Computed values

ordered In0.5Al0.5P0.5As0.5 in P3m1 by DFT (PBE) (remark: without LO-TO splitting) => highest phonon wavenumber at q = 0 (without LO–TO splitting) 362 1/cm
Be4Se3S in P-43m, -1% biaxial strain in the (111) plane by GFN1-xTB (tight binding) (remark: without LO-TO splitting) => highest phonon wavenumber at q = 0 (without LO–TO splitting) 650 1/cm
ZrSi3O8 in Immm by HSE06 hybrid DFT => calculated minimum vertical band gap 5.025 eV
ordered LaPd2Ga1.5Al1.5 in P6/mmm, -1% biaxial strain in the (10-10) plane by DFT (PBEsol) => N(E) within ~0.4 eV of E_F 0.440 states/eV per atom, energy relative to the unstrained structure 2.453 meV per atom, mean biaxial stress (tension positive) -2.178 GPa
HfZrN2 in P4/mmm, -0.8% biaxial strain in the (001) plane by r2SCAN meta-GGA (remark: without LO-TO splitting) => highest phonon wavenumber at q = 0 (without LO–TO splitting) 535 1/cm
AlBi2ScO6 in R3 by MACE-MPA-0 (machine-learned potential) => Hill shear modulus 27.79 GPa, E_Hill 68.46 GPa, elastic stiffness constant C11 179.9 GPa, elastic stiffness constant C12 70.95 GPa, elastic stiffness constant C13 32.52 GPa, elastic stiffness constant C33 16.46 GPa
zinc blende ZnSe, +2% biaxial strain in the (111) plane, other dimensions held by WC => energy relative to the unstrained structure 6.538 meV per atom
Ag3BrI2 in P-3m1 by MACE-MPA-0 (machine-learned potential) => average volume per atom 28 A^3/atom
Si2SbAsTe5 in P3m1, P3m1 order with 20% unlike pairs by rev-vdW-DF2 => lattice constant a 4.148 Å, lattice parameter c 16.75 Å, crystal density 5.924 g/cm3, avg. NN distance r_NN 2.909 Å
Pt5Te4 in P21/c by r2SCAN meta-GGA => mean distance d_avg of the 4 nearest atoms from the Te site 2.636 Å
Al2NP in R3m, +1.5% biaxial strain in the (0001) plane by MACE-MPA-0 (machine-learned potential) => energy relative to the unstrained structure 4.621 meV per atom, mean biaxial stress (tension positive) 3.212 GPa
Hf4Nb2CN5 in P-3m1 by DFT (PBE) => N(E) within ~0.4 eV of E_F 0.242 states/eV per atom
AlFeMnAs in P21, +1% uniaxial strain along [100] by WC => total magnetic moment per atom 0.8 Bohr magnetons per atom
Sn4Pt in Ccce by rSCAN => average volume per atom 24 A^3/atom [measured: volume 23.39 Å³/atom (diffraction)]
BaSrCo2F8 in P21/m by r2SCAN meta-GGA => max. atomic spin moment m_s 2.740 Bohr magnetons
TaTiSi2 in Pmmm by PW91 => heat of formation -0.4 eV atom⁻¹
ordered HfSn0.5Si0.5O4 in I-4m2, -3% biaxial strain in the (001) plane by DFT (PBE) (remark: without LO-TO splitting) => highest phonon wavenumber at q = 0 (without LO–TO splitting) 947 1/cm
ordered Cd0.5Zn0.5Se in R3m by Stillinger-Weber (force field) => Hill shear modulus 30.04 GPa, E_Hill 77.28 GPa, elastic stiffness constant C11 112.5 GPa, elastic stiffness constant C12 43.00 GPa, elastic stiffness constant C13 34.60 GPa, elastic stiffness constant C33 95.82 GPa
B2NSb in P3m1 by DFT (PBEsol) => frequency of the lowest Γ-point optical mode (negative values denote imaginary frequencies) -151.3 1/cm
calcite lutetium borate in R-3c by HSE06@PBE => calculated minimum vertical band gap 7.508 eV
carbon dioxide (CO2) in C2 by DFT (PBEsol) => crystal density 2.658 g/cm3, avg. NN distance r_NN 1.386 Å, lattice constant a 6.047 Å, length of lattice vector b 9.978 Å, lattice parameter c 4.000 Å, interaxial angle β in the conventional cell 114.3 degrees [measured: CO2 (solid, Pa-3): density 1530 kg/m³ (194 K)]
FeTiLa2O6 in P4/mmm by HSE06 hybrid DFT (remark: doubtful: the run may have ended in a false, metastable or unconverged electronic or spin state) => total magnetic moment per atom 0.2 Bohr magnetons per atom
HfZr2O6 in P-3m1, at 5 GPa by AM05 => effective mass of electrons 0.84 mₑ
Cu2Pd in P-3m1 by DFT (PBEsol) (remark: doubtful) => N(E) within ~0.2 eV of E_F 0.411 states/eV per atom